{"compound": "TiPdPtNiSi4", "space_group": "Pm", "system": "1 + 1 superlattice", "method": "DFT (PBE)", "average volume per atom [Å³ per atom]": 15}
{"compound": "PtSeTe", "system": "two-dimensional crystal, 2L, parallel orientation, Te eclipsing Te", "method": "PBE+D3(BJ)", "remark": "doubtful", "workfunction [eV]": 5.1}
{"compound": "MoTe2 (molybdenum ditelluride)", "system": "two-dimensional crystal, 180°-twisted bilayer, Te-on-Te stacking", "method": "r2SCAN+rVV10", "VBM depth below vacuum [eV]": 5.1}
{"compound": "Mo2P2O", "space_group": "R-3m", "method": "DFT (PBEsol)", "formation energy per atom [eV/atom]": -0.5}
{"compound": "Cd2ZnHgS2Se2", "space_group": "P3m1", "system": "(3,3) superlattice", "method": "PET-OMAD-S (machine-learned potential)", "formation energy per atom [eV/atom]": -0.5}
{"compound": "NbAl5", "space_group": "P6322", "method": "PET-MAD-S 1.6 (machine-learned potential)", "formation energy per atom [eV/atom]": -0.2}
{"compound": "Ti2MoWC2", "space_group": "P3m1", "system": "(2,2) superlattice", "method": "DFT (PBEsol)", "formation energy per atom [eV/atom]": -0.5}
{"compound": "Mg2CdAs2", "space_group": "P-4m2", "method": "PET-OMat-S (machine-learned potential)", "formation energy per atom [eV/atom]": -0.4}
{"compound": "PbSnSSe", "space_group": "P4/mmm", "method": "DFT (r2SCAN)", "unit-cell edge length a [Å]": 4.256, "c [Å]": 5.989, "mass density [g/cc]": 6.689, "⟨dNN⟩ [Å]": 2.994, "S–neighbour distance averaged over the 6 closest atoms [Å]": 3.004}
{"compound": "BaSrCa2N2Cl2", "space_group": "R3m", "system": "(1,1) superlattice", "method": "DFT (PBE)", "formation energy per atom [eV/atom]": -1.5}
{"compound": "Y2AlN3", "space_group": "Immm", "method": "PBE0@PBE", "calculated band gap [eV]": 2.5}
{"compound": "SbAlNAs", "space_group": "P3m1", "method": "DFT (PBEsol)", "mass density [g/cc]": 4.900, "⟨dNN⟩ [Å]": 2.146, "unit-cell edge length a [Å]": 3.964, "c [Å]": 5.920, "Sb–neighbour distance averaged over the 3 closest atoms [Å]": 2.316}
{"compound": "SnSTe", "system": "two-dimensional crystal, bilayer, one layer rotated by 180°, Te directly above S", "method": "r2SCAN+D3(BJ)", "calculated band gap [eV]": 0.0}
{"compound": "Ti2Pt2SiGe", "space_group": "P-4m2", "system": "2 + 2 superlattice", "method": "DFT-LDA", "average volume per atom [Å³ per atom]": 17}
{"compound": "TaTiCo4Al2", "space_group": "P4/mmm", "system": "(2,2) superlattice", "method": "DFT (PBE)", "remark": "doubtful", "net spin moment [μB/atom]": 0.1}
{"compound": "cubic antiperovskite Sr3GeO", "method": "MACE-MPA-0+D3(BJ) (machine-learned potential)", "average volume per atom [Å³ per atom]": 25, "observed": "Sr3GeO (Pnma): volume 25.73 Å³/atom (diffraction)"}
{"compound": "Mn2NiCuBiSb", "space_group": "Pmm2", "system": "(1,1) superlattice", "method": "DFT (PBE)", "density of states within about 0.4 eV of the Fermi energy [states/eV per atom]": 0.351, "near-EF spin polarization [%]": 1.21, "maximum atom-resolved spin moment [μ_B]": 3.810}
{"compound": "V6NiSi", "space_group": "Pm-3", "system": "(1,1) superlattice", "method": "DFT (PBE)", "net spin moment [μB/atom]": 0.2}
{"compound": "InGaTe2", "system": "two-dimensional crystal", "method": "HSE06@PBE", "remark": "doubtful", "VBM depth below vacuum [eV]": 5.7}
{"compound": "InGaSeTe", "system": "two-dimensional crystal, bilayer, parallel stacking, Se over Ga", "method": "PBE+D3(BJ)", "unit-cell edge length a [Å]": 4.049, "⟨dNN⟩ [Å]": 2.643, "thickness excluding van der Waals radii [Å]": 13.50, "center-to-center interlayer distance [Å]": 8.307}
{"compound": "MgCdZn2S4", "space_group": "P3m1", "system": "(1,1) superlattice", "method": "mBJ", "hole conductivity effective mass (directional harmonic mean) [m₀]": 0.779}
{"compound": "Si3CSn2", "space_group": "Cm", "method": "MACE-MPA-0 (machine-learned potential)", "Debye temperature derived from elastic moduli [K]": 290.1}
{"compound": "SnS2", "system": "sheet, two layers, turned 180°, S over Sn", "method": "DFT-LDA", "VBM depth below vacuum [eV]": 6.8}
{"compound": "TaPbS2", "space_group": "P63/mmc", "method": "DFT (PBE)", "remark": "doubtful", "density of states within about 0.4 eV of the Fermi energy [states/eV per atom]": 0.303}